According to r²SCAN0, rock-salt LaP (Fm-3m) has a lattice parameter along the a axis of 6.071 Å. Experiment gives LaP (Fm-3m) a = 6.01 Å (rock-salt).
According to optB86b-vdW, rutile-type NiF2 has an effective isotropic shear modulus μ of 35.9 GPa, a Young's modulus of a randomly oriented polycrystal of 97.7 GPa, a polycrystalline Poisson's ratio ν of 0.362, a C11 of 133 GPa, a C12 of 116 GPa and a C13 of 91.7 GPa. Measurements on NiF2 (P42/mnm) find a shear modulus of 45.9 GPa (rutile, 300 K, Hill average from single-crystal elastic constants, ultrasonic pulse), a Poisson's ratio of 0.331 (rutile, 300 K, Hill average from single-crystal elastic constants, ultrasonic pulse), a C11 of 145 GPa (300 K, ultrasonic pulse superposition), a C12 of 110.4 GPa (300 K, ultrasonic pulse superposition) and a C13 of 90.9 GPa (300 K, ultrasonic pulse superposition).
According to PBE0, chalcopyrite AgAlS2 (I-42d) has a ΔH_f of -0.92 eV atom⁻¹.
At the r²SCAN, with HSE06's ε∞ level, wolframite-type MnMoO4 shows an ε(0) of 17.5. In experiments on MnMoO4 (C2/m), the static permittivity is 8.5 (ceramic, microwave frequency).
At the optB86b-vdW level, matlockite-type SrClF (P4/nmm) shows a lattice parameter along the a axis of 4.110 Å and a cell length c of 6.960 Å. Measurements on SrClF (P4/nmm) find a = 4.126, c = 6.958 Å (diffraction).
According to HSEsol, defect chalcopyrite ZnGa2S4 (I-4) has a ΔH_f of -0.88 eV atom⁻¹.
According to PBE0, Zn3P2S8 (P-4n2) has a lattice parameter along the a axis of 7.891 Å and a cell length c of 9.117 Å. As measured, it has a = 7.823, c = 9.053 Å (diffraction).
According to DFT-PBEsol, gamma′-Fe4N has a ΔH_f of -0.07 eV atom⁻¹. In the lab, it shows a formation enthalpy of -2.5 kcal/mol, or -0.0217 eV/atom (298 K).
According to HSEsol, rock salt NbC has an effective isotropic shear modulus μ of 241 GPa, a Young's modulus of a randomly oriented polycrystal of 587 GPa, a polycrystalline Poisson's ratio ν of 0.216, a C11 of 775 GPa, a C12 of 130 GPa and a C13 of 130 GPa. Experimentally, NbC (Fm-3m) has a shear modulus of 188 GPa (B1, 300 K), a Young's modulus of 580 GPa, a Poisson's ratio of 0.227, a C11 of 620 GPa (rock salt, single crystal) and a C12 of 200 GPa (rock salt, single crystal).
According to PBE0, BaFeF4 (Cmc21) has a calculated direct gap E_g^dir of 4.71 eV.
At the AM05 level, Ba3Dy2P4S16 (Pbcn) shows a lattice parameter along the a axis of 19.134 Å, a lattice parameter b of 10.302 Å and a cell length c of 12.610 Å. Measurements on it find a = 19.112, b = 10.265, c = 12.602 Å (293 K, diffraction, on the paper's own axes).
At the LAK level, B35 FeGe shows a ΔH_f of 0.15 eV atom⁻¹.
At the revPBE+D3 level, bcc Fe (Im-3m) shows a m_spin(Fe) of 2.19 μB. When it is measured, the ordered moment is 2.18 μB (for Fe, net of 3d and 4s parts, neutron diffraction).
According to vdW-DF3-opt2, cubic Laves phase ZrFe2 has a m_spin(Zr) of 0.34 μB and a m_spin(Fe) of 1.79 μB. Experimentally, ZrFe2 (Fd-3m) has an ordered moment of -0.32 μB (single crystal, for Zr, 4.2 K, polarized and unpolarized neutron diffraction) and an ordered moment of 2.11 μB (for Fe, leaving out a diffuse negative magnetisation, at 4.2 K, by polarised neutron diffraction, on a single crystal).
According to vdW-DF-cx, hexagonal YAlO3 (P63/mmc) has a ΔH_f of -3.39 eV atom⁻¹. When YAlO3 (perovskite, Pnma) is measured, the formation enthalpy is -1813.4 kJ/mol (298 K).
According to MS2, K3CdB5O10 (P21/c) has a ΔH_f of -2.27 eV atom⁻¹.
According to LC-ωPBE, AgPd(IO3)3 (P-1) (on the r2SCAN structure) has a calculated bandgap energy of 8.89 eV.
According to B3LYP, Ce3Pd3Bi4 (I-43d) has a calculated bandgap energy of 0.00 eV.
At the r²SCAN0 level, CdI2-type CoBr2 shows a volume per atom of 26.2 Å^3/atom.
At the DFT-PBEsol level, Sc5Sn3 (P63/mcm) shows a volume per atom of 22.7 Å^3/atom. In the lab, Sc5Sn3 (P63/mcm) shows a volume of 22.85 Å³/atom (diffraction).
According to DFT-HSE06, BiTeI (P3m1) (remark: without LO-TO splitting) has a highest optical phonon frequency at Γ of 153 cm⁻¹. In the lab, it shows a highest zone-centre phonon of 150 cm⁻¹ (trigonal layered ambient-pressure phase, single crystal, polarised Raman spectroscopy).
According to r²SCAN+D4, Sc3CrO6 (R-3) has a lattice parameter along the a axis of 8.750 Å and a cell length c of 10.183 Å. As measured, it has a = 8.82, c = 10.22 Å.
According to OFR2, pyrite-type PtSb2 has a C33 of 245 GPa, a C44 of 56.0 GPa and a C66 of 56.0 GPa. Experiment gives it a C44 of 59 GPa (pyrite, single crystal, 298 K, ultrasonic pulse-echo).
At the r²SCAN0 level, LiSn2As2 (R-3m) shows a volume per atom of 23.6 Å^3/atom.
According to r²SCAN+D3, orthorhombic OsB2 (Pmmn) has a lattice parameter along the a axis of 2.865 Å, a lattice parameter b of 4.668 Å and a cell length c of 4.065 Å. Experiment gives it a = 4.686, b = 2.873, c = 4.078 Å (orthorhombic OsB2 type, 300 K, Pmmn setting, powder XRD, on the paper's own axes).
At the r²SCAN+D3 level, olivine-type LiMgPO4 shows a calculated bandgap energy of 6.59 eV.
According to vdW-DF-cx, stephanite (Ag5SbS4) has a lattice parameter along the a axis of 7.777 Å, a lattice parameter b of 12.287 Å and a cell length c of 8.356 Å. In experiments on it, a = 7.833, b = 12.458, c = 8.527 Å (single crystal, 293 K, single-crystal X-ray diffraction, on the paper's own axes).
According to BLYP, B6P (R-3m) has a v_L of 13.2 km/s, a transverse acoustic velocity of 8.68 km/s and a Debye temperature θ_D of 1364 K. In the lab, it shows a Debye temperature of 1160 K (boron carbide type, from elastic constants, sound velocities).
At the MS2 level, cubic CaZrO3 shows a ΔH_f of -3.22 eV atom⁻¹. Experimentally, CaZrO3 (Pnma) has a formation enthalpy of -1767 kJ/mol (298 K, Kubaschewski's thermochemical tables).
At the LAK level, cubic NaClO3 shows a volume per atom of 13.5 Å^3/atom. Experiment gives NaClO3 (P213) a volume of 14.18 Å³/atom (diffraction).
According to rVV10, orthorhombic InVO4 has a bulk modulus of 78 GPa. In experiments on InVO4 (Cmcm), the bulk modulus is 69 GPa (CrVO4-type).
According to RPBE, Tb3Fe5O12 (Ia-3d) (remark: 4f moments left out) has a m_spin(Fe) of 3.63 μB.